DFT results

RuCu3Al4 (Cmmm) / DFT (PBEsol) / elastic Debye temperature: 461.6 K
Nd2AuZnSi2 (P-6m2), at 6 GPa / HSE06 hybrid DFT (remark: doubtful: the run may have ended in a false, metastable or unconverged electronic or spin state) / net moment: 1.22 μB/atom
ZnBi2ZrO6 (R3) / r2SCAN meta-GGA / mean electron mass: 0.66 m_e
ordered RhCo2Al0.5Ga2.5 (I4/mmm, No. 139) / DFT (PBEsol) / density of states within about 0.4 eV of the Fermi level: 0.463 states/eV per atom / spin polarisation near the Fermi level: 9.77 % / shear modulus (Hill average): 87.19 GPa / Young's modulus (Hill average): 228.8 GPa / elastic constant C11: 337.1 GPa / elastic constant C12: 107.4 GPa
L12 Al3Zr (Pm-3m, No. 221), 3 GPa / SevenNet-0 (machine-learned potential) / volume: 16.8 Å³/atom; vs measured: Al3Zr (I4/mmm) at ambient pressure: volume 17.28 Å³/atom (diffraction)
Y2O2Te (I4/mmm, No. 139), uniaxial [100] strain of +0.8% / DFT-LDA / energy relative to the unstrained cell: 0.615 meV/atom / uniaxial stress, positive in tension: 1.462 GPa
LaY3Ag4Te8 (P1) / DFT (PBEsol) / volume: 29.0 Å³/atom
Ba3As2P4N8O6 (P-1, No. 2) / DFT (PBEsol) / lowest optical phonon at the zone centre (negative if imaginary): 51.67 cm⁻¹ / mean electronic relative permittivity: 4.038 / long-wavelength refractive index (mean over directions): 2.010
TiGe (P-6m2, No. 187) / HSE06 hybrid DFT / volume: 21.7 Å³/atom
CrB-type YSi / PET-OMAD-S (machine-learned potential) / volume: 21.0 Å³/atom
Cu, uniaxial [001] strain of -1% / MEAM (force field) / volume: 11.8 Å³/atom; vs measured: unstrained Cu (Fm-3m): volume 11.50 Å³/atom (diffraction)
ordered Be2Zn0.5Cd0.5Se3 (P1, No. 1) / MACE-MPA-0 (machine-learned potential) / energy of formation: -0.72 eV/atom
PtRh2Mo3 (P3m1, No. 156) / DFT-LDA / volume: 14.4 Å³/atom
InN (F-43m), -1.2% uniaxial strain along [111] / DFT-LDA / energy relative to the unstrained cell: 1.487 meV/atom / uniaxial stress, positive in tension: -2.491 GPa
AlIn4CuSe8 (P-42m, No. 111) / DFT-LDA (remark: doubtful: the gap is so narrow that the bands may be inverted) / mean electron mass: 0.07 m_e
dolomite-type MgSrC2O6, ε_biax = +2% in the (0001) plane, all other strains zero / r2SCAN meta-GGA / energy relative to the unstrained cell: 7.216 meV/atom / mean in-plane stress, positive in tension: 4.811 GPa
ordered Ba0.2Sr0.8Te (C2/m, No. 12) / AM05 (remark: doubtful) / mean electron mass: 0.35 m_e
Lu2ZrO5 (C2/c) / DFT (PBEsol) / elastic Debye temperature: 397.7 K
GaMoAs (P4/nmm, No. 129), same cell size and shape as TaGaAs / DFT (PBEsol) / density of states within about 0.2 eV of the Fermi level: 0.220 states/eV per atom
AlInMgO4 (R3m, No. 160), uniaxial [0001] strain of +2% / DFT (PBEsol) / calculated band gap: 2.49 eV
LaYW2N6 (Amm2) / MS2 / calculated band gap: 1.35 eV
ZnBeSe2 (P-4m2, No. 115) / DFT (PBEsol) / volume: 19.5 Å³/atom
NaS (C2/m, No. 12) / HSE06 hybrid DFT / calculated smallest direct gap: 2.552 eV
In3NAs2 (P3m1, No. 156), uniaxial [0001] strain of -1.5% / DFT (PBEsol) / mean transverse strain: 0.476 %